Computed values

[DSH] B1 PbTe, uniaxial strain ∥ [110]: +2.25%, transverse dimensions constant: calculated lowest direct bandgap = 1.017 eV [lab value: unstrained PbTe (rocksalt, Fm-3m): smallest direct gap 0.32 eV (300 K, direct)]
[vdW-DF3-opt2] intermetallic Ta₅W (space group P-3m1, trigonal): average volume per atom = 17.5 Å^3/atom
[hybrid DFT (HSE06)] InAlP2 (space group P-4m2), +1.5% biaxial strain in the (110) plane, other dimensions held: calculated band gap = 2.24 eV [lab value: In0.5Al0.5P (zincblende random alloy, F-43m): smallest direct gap 2.6 eV (film, low-temperature optical absorption)]
[rev-vdW-DF2] intermetallic TiNbAl (space group P6₃/mmc, hexagonal): softest optical mode frequency at q = 0 (negative if unstable) = 116.6 cm⁻¹
[MS0] TiSi₂C₃ (space group P3m1, trigonal), at 15 GPa: average volume per atom = 10.6 Å^3/atom
[r²SCAN+SOC] intermetallic NiRh₂Zn₃ (space group P4/mmm, tetragonal): density of states within about 0.2 eV of the Fermi energy = 0.438 states/eV per atom
[DFT (r2SCAN)] SnSi₅C₆ (space group P3m1, trigonal), (0001) plane strained biaxially by -1.6%: strain energy per atom = 10.23 meV atom⁻¹, ⟨σ∥⟩ (tension positive) = -9.279 GPa
[DFT (r2SCAN)] ordered CdIn₀.₅Al₁.₅O₄ (space group R-3m, rhombohedral): average volume per atom = 11.2 Å^3/atom